Calculated properties

Within PET-MAD-S 1.6 (machine-learned potential), SnPb2Ge3 (space group I-4m2) (uniaxial [100] strain of +1.5%) is found to have a volume of 31.4 Å³ per atom.
Within DFT-PBE, ZrWSi2 (space group Pmmm) (at 9 GPa) is found to have a volume of 15.4 Å³ per atom.
InAlSb2 (space group P-4m2) (uniaxial [100] strain of -1%) was studied in PBE+D3(BJ), where its volume equals 32.0 Å³ per atom.
Within DFT-PBEsol, VTiSi (space group F-43m) is found to have a volume of 17.4 Å³ per atom.
Within PET-OMAD-S (machine-learned potential), body-centered cubic Rb (uniaxial [001] strain of +1%) is found to have a volume of 84.5 Å³ per atom. In the lab, unstrained Rb (Im-3m) shows a volume of 88.37 Å³/atom (77 K, diffraction).
TiO2 (space group P42/nmc) was studied in MACE-MPA-0 (machine-learned potential), where its volume equals 10.5 Å³ per atom. When TiO2 (P42/mnm) is measured, the volume is 10.41 Å³/atom (diffraction).
Mn2NiO3 (space group P-3m1) was studied in rigid-ion Morse (force field), where its volume equals 10.3 Å³ per atom.
double perovskite Sr2AlSbO6 was studied in DFT-PBE, where its volume equals 12.1 Å³ per atom.
Within PET-OMat-S+D3(BJ) (machine-learned potential), HfZrSnS6 (space group P3m1) (biaxially strained by +2% in the (0001) plane) is found to have a volume of 22.6 Å³ per atom.
NbW2Mo2 (space group Fmm2) (biaxially strained by -1.5% in the (001) plane) was studied in MACE-MPA-0 (machine-learned potential), where its volume equals 16.1 Å³ per atom.
Nb2CAs MAX phase (space group P63/mmc) was studied in DFT (r2SCAN), where its volume equals 14.4 Å³ per atom.
Within MACE-MPA-0 (machine-learned potential), TaNbAl6 (space group Cmmm) (biaxially strained by -0.75% in the (010) plane) is found to have a volume of 15.1 Å³ per atom.
Zr7C3N4 (space group C2/m) (biaxially strained by -0.8% in the (001) plane) was studied in DFT-PBE, where its volume equals 12.4 Å³ per atom.
Within DFT-PBE, YCr2Ge (space group Ama2) is found to have a volume of 16.8 Å³ per atom.
Within DFT-PBE, Ti4W2AlSn (space group R-3m) is found to have a volume of 16.6 Å³ per atom.
WMoAl10 (space group P312) (at 8 GPa) was studied in RPBE+SOC, where its volume equals 14.8 Å³ per atom.
SiGeO4 (space group P2_1/c) was studied in rigid-ion Morse (force field), where its volume equals 8.9 Å³ per atom.
Within MACE-MPA-0 (machine-learned potential), ZrCr4N5 (space group R-3m) is found to have a volume of 9.5 Å³ per atom.
Within DFT-PBE, V2Cr3CP3 (space group P6_3/mcm) is found to have a volume of 11.1 Å³ per atom.
Pb2SeTe (space group P4/mmm) (at 1.5 GPa) was studied in DFT (LDA), where its volume equals 28.9 Å³ per atom.
Within DFT (LDA), MgZnSe2 (space group R3m) is found to have a volume of 24.0 Å³ per atom.
FePdNi6 (space group P4/mmm) (biaxially strained by +3% in the (001) plane) was studied in DFT-PBEsol, where its volume equals 11.3 Å³ per atom.
Ag4PdCuSn2 (space group Pm) (biaxially strained by +1.5% in the (001) plane) was studied in DFT-PBEsol, where its volume equals 17.2 Å³ per atom.
La2Ni8InGa (space group P-6m2) was studied in MACE-MPA-0 (machine-learned potential), where its volume equals 15.6 Å³ per atom.
Within MACE-MPA-0+D3(BJ) (machine-learned potential), HfSSe (space group P-3m1) (ordered P-3m1 structure with 25% unlike-atom pairs) is found to have a volume of 22.6 Å³ per atom.
Within DFT-PBEsol, Mg2CdZnO4 (space group Pm) (+2% biaxial strain in the (001) plane) is found to have a volume of 13.1 Å³ per atom.
Cd3ZnSn2O8 (space group Pm) was studied in DFT-PBEsol, where its volume equals 12.3 Å³ per atom.
GeSi2N4 (space group Pm) (uniaxial [100] strain of +3%) was studied in DFT-PBEsol, where its volume equals 11.2 Å³ per atom.
Within MACE-MPA-0 (machine-learned potential), Cs4SnTeS3 (space group R3m) is found to have a volume of 46.7 Å³ per atom.
Within DFT-PBEsol, Ga4As2N3Sb3 (space group Cm) is found to have a volume of 18.8 Å³ per atom.
Within AM05, bcc Na is found to have a volume of 37.4 Å³ per atom. Measurements on it find a volume of 39.49 Å³/atom (293 K, diffraction).
Within MACE-MPA-0 (machine-learned potential), Ni4Bi3Sb (space group P-3m1) (ordered P-3m1 structure with 25% unlike-atom pairs) is found to have a volume of 19.4 Å³ per atom.